formula & symmetry & system & theory & remark & result & measured \\
\hline
hexagonal TiSiC$_2$ & P6$_3$mc, #186 & +3.6% shear strain between [0001] and [11-20] & GGA-PBEsol & - & calculated E$_g$ 0.99 eV & - \\
monoclinic Al$_2$Hf$_2$O$_7$ & C2/m, #12 & - & HSE & - & calculated E$_g$ 5.39 eV & - \\
triclinic C$_6$H$_{16}$O$_4$P$_2$ & P$\bar{1}$, #2 & at 4 GPa & r²SCAN+D3(BJ) & doubtful & m$_h$* (harmonic average over directions) 1.387 m_0 & - \\
UFeS3 & Cmcm & +2.4% uniaxial strain along [001] & GGA-PBEsol & - & N(E) within ~0.2 eV of E$_F$ 1.401 states/eV per atom; spin polarization near the Fermi level 88.90 %; maximum atom-resolved spin moment 1.659 μB; energy relative to the unstrained structure 3.519 meV per atom; uniaxial stress (tension positive) 2.753 GPa & - \\
hexagonal Zn$_4$AlGaO$_7$ & P6$_3$/mmc, #194 & +3% biaxial strain in the (0001) plane & BLYP & - & calculated direct band gap 1.450 eV & - \\
PbSiP2 & I-42d & - & r²SCAN & - & atomic volume 22.6 Å^3/atom & - \\
rhombohedral HgSe (mercuric selenide) & R3m, #160 & on the lattice of CdSe & r²SCAN & - & VRH shear modulus G 12.41 GPa; Young's modulus (Voigt–Reuss–Hill average) 34.70 GPa; single-crystal elastic constant C11 75.01 GPa; single-crystal elastic constant C12 51.41 GPa; single-crystal elastic constant C13 43.20 GPa; single-crystal elastic constant C33 85.29 GPa & unstrained HgSe (F-43m): shear modulus = 14.8 GPa (isotropic average of measured elastic constants) \\
monoclinic MnRuBr$_6$ & C2/m, #12 & - & r²SCAN+rVV10 & - & N(E) within ~0.2 eV of E$_F$ 0.332 states/eV per atom; spin polarization near the Fermi level -9.56 %; maximum atom-resolved spin moment 4.416 μB & - \\
rhombohedral Pb$_2$Cd$_2$S$_3$Se & R3m, #160 & on the lattice of Pb2Zn2S3Se & GGA-PBEsol & - & m$_h$* (harmonic average over directions) 0.387 m_0 & - \\
cubic Fe$_7$InN$_2$ & Fm$\bar{3}$m, #225 & +0.75% biaxial strain in the (001) plane & GGA-PBEsol & - & atomic volume 10.8 Å^3/atom & - \\
triclinic C$_7$H$_5$NO$_5$ & P$\bar{1}$, #2 & +1.6% biaxial strain in the (100) plane & r²SCAN+D3(BJ) & - & m$_h$* (harmonic average over directions) 2.721 m_0 & - \\
pyrite-type GeN$_2$ & - & -3% uniaxial strain along [111] & TASK & - & median of the energy distribution of optical transitions 10.14 eV & - \\
AgF (silver(I) fluoride) & - & 2D sheet, -1% biaxial strain in its plane & LAK & - & electron affinity (EA) 4.77 eV & - \\
gamma-tellurium dioxide & - & -2% uniaxial strain along [001] & GGA-PBEsol & - & atomic volume 14.8 Å^3/atom & unstrained TeO2 (P212121): volume = 15.23 Å³/atom (diffraction) \\
orthorhombic POI$_3$ & Pmn2$_1$, #31 & - & MVS & - & m$_h$* (harmonic average over directions) 1.376 m_0 & - \\
tetragonal La$_3$Pt$_2$N$_3$P$_2$ & I4/mmm, #139 & - & MACE-MPA-0 (machine-learned potential) & - & softest optical mode frequency at q = 0 (negative if unstable) -41.75 cm-1 & - \\
TiNi4Au & F-43m & at 2.5 GPa & OFR2 & - & atomic volume 12.0 Å^3/atom & - \\
AuNaS & Cmcm & - & GGA-PBEsol & - & atomic volume 22.7 Å^3/atom & - \\
LaMnGe & P4/nmm & +2% uniaxial strain along [001] & r²SCAN & doubtful: it relaxed to a cell whose proportions differ from the given one's by over 8% & atomic volume 23.3 Å^3/atom & - \\
rhombohedral Cd$_2$InSbO$_6$ & R3, #146 & +0.75% uniaxial strain along [0001] & GGA-PBEsol & - & m$_h$* (harmonic average over directions) 2.170 m_0; energy relative to the unstrained structure 0.223 meV per atom; uniaxial stress (tension positive) 0.977 GPa & - \\
trigonal InAlNSb & P3m1, #156 & - & HSE & - & N(E) within ~0.2 eV of E$_F$ 0.117 states/eV per atom & - \\
cubic Ba$_2$TiSnO$_6$ & Fm$\bar{3}$m, #225 & -0.75% biaxial strain in the (001) plane & GGA-PBEsol & - & static dielectric constant κ 29.8 & - \\
orthorhombic HfIrAg & Cmcm, #63 & - & OFR2 & - & atomic volume 17.3 Å^3/atom & - \\
monoclinic ZrTiN$_2$ & C2/m, #12 & -4.5% uniaxial strain along [100] & PET-OMat-S (machine-learned potential) & - & atomic volume 10.8 Å^3/atom & - \\
hexagonal ZrW$_2$ & P6$_3$/mmc, #194 & - & HSE & - & atomic volume 18.4 Å^3/atom & ZrW2 (Fd-3m): volume = 18.40 Å³/atom (diffraction) \\
hexagonal CoIn$_8$ & P$\bar{6}$2m, #189 & +0.75% biaxial strain in the (0001) plane & GGA-PBEsol & - & N(E) within ~0.2 eV of E$_F$ 0.437 states/eV per atom; average in-plane normal stress (+ tensile, − compressive) 0.571 GPa & - \\
tetragonal HfGeO$_4$ (hafnium germanate) & I$\bar{4}$m2, #119 & - & GGA-PBEsol & - & m$_h$* (harmonic average over directions) 3.714 m_0 & - \\
cubic Ta$_7$Fe & Im$\bar{3}$m, #229 & - & HSE & - & calculated E$_g$ 0.00 eV & - \\
C10H10O4S2 & P-1 & at 6 GPa & SevenNet-l3i5+D3(BJ) (machine-learned potential) & - & atomic volume 7.7 Å^3/atom & C10H10O4S2 (P-1) at ambient pressure: volume = 10.29 Å³/atom (296 K, diffraction) \\
orthorhombic Cr$_2$CN & Pmma, #51 & - & PBEsol+DMFT & - & maximum long-time d-shell magnetic moment in the paramagnetic phase 0.252 μB; largest equal-time local magnetic moment of any d shell 1.878 μB; mass enhancement factor 1.355 & - \\
tetragonal MgBi$_2$O$_6$ & P4$_2$/mnm, #136 & +1% biaxial strain in the (001) plane & rMS-RPBEl & - & reflectivity R(λ = 589 nm) 20.92 %; n at 589 nm 2.553; optical constant k at λ = 589 nm 0.539; n at 193 nm 1.942; optical constant k at λ = 193 nm 0.595 & - \\
tetragonal Ta$_4$O$_5$ & I4/m, #87 & - & SOGGA & doubtful: it includes the strain energy of another functional's geometry & formation energy from the elements -1.80 eV/atom & - \\